{"compound": "Ba2Mn2Sb3Bi", "space_group": "Immm", "system": "+3% biaxial (001) strain at constant perpendicular cell length", "method": "DFT-PBE", "maximum site-projected spin moment [μB]": 3.867, "strain energy Es [meV atom⁻¹]": 15.35, "average in-plane stress (σxx + σyy)/2 (tensile > 0) [GPa]": 2.500}
{"compound": "HfVO4", "space_group": "P-4m2", "method": "DFT-PBE", "maximum site-projected spin moment [μB]": 1.041}
{"compound": "Li4CuNiO4", "space_group": "Aea2", "method": "DFT-r2SCAN", "maximum site-projected spin moment [μB]": 1.790}
{"compound": "V3WS4Se4", "space_group": "P-6m2", "method": "DFT-HSE06", "maximum site-projected spin moment [μB]": 1.232}
{"compound": "Cs2SrMn2F8", "space_group": "R-3m", "method": "DFT-r2SCAN", "maximum site-projected spin moment [μB]": 4.540}
{"compound": "Na2NiV2F14", "space_group": "C2/m", "method": "DFT-r2SCAN", "maximum site-projected spin moment [μB]": 1.770}
{"compound": "Rb2Li3FeO4", "space_group": "Ibam", "method": "PBE+U", "maximum site-projected spin moment [μB]": 4.120}
{"compound": "K5BaCrAs4", "space_group": "Cc", "method": "DFT-PBE", "maximum site-projected spin moment [μB]": 1.400}
{"compound": "Eu2GaAl3", "space_group": "R-3m", "system": "-2.25% biaxial strain in the (0001) plane, other dimensions held", "method": "DFT-PBE", "maximum site-projected spin moment [μB]": 6.700}
{"compound": "B2 TiCu", "space_group": "Pm-3m", "method": "DFT-r2SCAN", "maximum site-projected spin moment [μB]": 0.669}
{"compound": "CrOCl", "system": "isolated sheet", "method": "DFT-PBEsol", "maximum site-projected spin moment [μB]": 2.832}
{"compound": "K4MgFe3F12", "space_group": "Cmmm", "method": "PBE+U", "maximum site-projected spin moment [μB]": 3.790}
{"compound": "cubic perovskite LaFeO3", "method": "PBE+U", "maximum site-projected spin moment [μB]": 4.251, "experiment": "LaFeO3 (Pnma): ordered moment 3.77 μB (powder, for Fe, time-of-flight neutron diffraction)"}
{"compound": "CoO", "space_group": "R3m", "system": "-3% isotropic strain within the (0001) plane", "method": "PBE+U", "maximum site-projected spin moment [μB]": 2.547, "experiment": "unstrained CoO (NaCl type): ordered moment 3.8 μB (for Co, low temperature, type 2 structure, moment 11.5 deg from [001], neutron diffraction)"}
{"compound": "La2FeGa8", "space_group": "P4/mmm", "method": "DFT-PBE", "maximum site-projected spin moment [μB]": 1.410}
{"compound": "Mn2Zn2Nb2O9", "space_group": "P-3c1", "method": "PBE+U", "maximum site-projected spin moment [μB]": 4.580}
{"compound": "K3CoF6", "space_group": "Fm-3m", "system": "+4.5% biaxial strain in the (001) plane, other dimensions held", "method": "DFT-PBE", "maximum site-projected spin moment [μB]": 3.209}
{"compound": "AgNiVO4", "space_group": "Pnma", "method": "DFT-r2SCAN", "maximum site-projected spin moment [μB]": 1.680}
{"compound": "Li2FeP2S6", "space_group": "P312", "system": "+1.5% biaxial strain in the (0001) plane", "method": "r2SCAN+rVV10", "maximum site-projected spin moment [μB]": 3.484}
{"compound": "EuGeN2", "space_group": "Cmce", "method": "PBE+U", "maximum site-projected spin moment [μB]": 6.730}
{"compound": "LiFe2Ga3O8", "space_group": "Pmna", "method": "PBE+U", "maximum site-projected spin moment [μB]": 4.300}
{"compound": "Cr3AuGe6", "space_group": "C2/m", "method": "DFT-PBE", "maximum site-projected spin moment [μB]": 2.740}
{"compound": "MoOS", "space_group": "F-43m", "method": "DFT-HSE06", "maximum site-projected spin moment [μB]": 1.966}
{"compound": "La2NiSnO6", "space_group": "P21/c", "system": "+1.5% biaxial strain in the (001) plane, other dimensions held", "method": "DFT-r2SCAN", "maximum site-projected spin moment [μB]": 1.664}
{"compound": "LiVF3", "space_group": "R-3", "system": "-3% isotropic strain within the (0001) plane", "method": "WC", "maximum site-projected spin moment [μB]": 2.077}
{"compound": "MnO2", "space_group": "P4_2nm", "system": "under 4 GPa", "method": "DFT (LDA)", "maximum site-projected spin moment [μB]": 2.617, "experiment": "MnO2 (P42/mnm) at ambient pressure: ordered moment 2.34 μB (for Mn)"}
{"compound": "CuCoMnF6", "space_group": "P-31c", "method": "PBE+U", "maximum site-projected spin moment [μB]": 4.610}
{"compound": "FeNbO2F2", "space_group": "Imma", "method": "PBE+U", "maximum site-projected spin moment [μB]": 3.770}
{"compound": "EuCo9Si4", "space_group": "I4/mcm", "method": "PBE+U", "maximum site-projected spin moment [μB]": 6.670}
{"compound": "murashkoite (FeP)", "system": "+3% isotropic strain within the (010) plane", "method": "DFT-PBEsol", "maximum site-projected spin moment [μB]": 0.627, "strain energy Es [meV atom⁻¹]": 25.88, "average in-plane stress (σxx + σyy)/2 (tensile > 0) [GPa]": 12.40, "experiment": "unstrained FeP (MnP-type orthorhombic, helimagnetic, Pnma): ordered moment 0.46 μB (for Fe, neutron diffraction)"}
{"compound": "BiMnS3", "space_group": "C2/m", "system": "+2.25% isotropic strain within the (010) plane", "method": "r2SCAN+rVV10", "maximum site-projected spin moment [μB]": 3.050}
{"compound": "BaSrFeBiO6", "space_group": "F-43m", "system": "under 6 GPa", "method": "optB86b-vdW", "remark": "not the ground state", "maximum site-projected spin moment [μB]": 2.386}